Calculated properties

[DFT (PBE)] Cu2RhCoAl4 [P4/mmm]: energy of formation = -0.50 eV per atom
[DFT (PBEsol)] AgCuIn4 [I422, no. 97]: energy of formation = -0.02 eV per atom
[DFT (PBE)] barium titanate (BaTiO3) [C2221, no. 20]: hole mass (harmonic mean over directions) = 1.721 m_e
[HSE06@PBE] ordered Ba0.5Sr0.5F2 [R-3m, no. 166]: theoretical band gap = 8.57 eV
[Tersoff (force field)] 4H-Ge [P63/mmc], -2% biaxial strain in the (0001) plane: lowest optical phonon at the zone centre (negative if imaginary) = 78.01 cm⁻¹
[PBE0] α-zinc orthovanadate: theoretical band gap = 4.99 eV [experiment: band gap 2.96 eV (powder, UV-vis absorption edge with integrating sphere)]
[DFT (PBEsol)] Cd3MnAs2I2 [P3m1, no. 156], treated as non-magnetic: density of states within about 0.4 eV of the Fermi level = 0.798 states/eV per atom, energy relative to the ferromagnetic start = 1829 meV per Mn atom
[PET-OMat-S (machine-learned potential)] Hf2Zr2CN3 [R3m, no. 160]: energy of formation = -1.63 eV per atom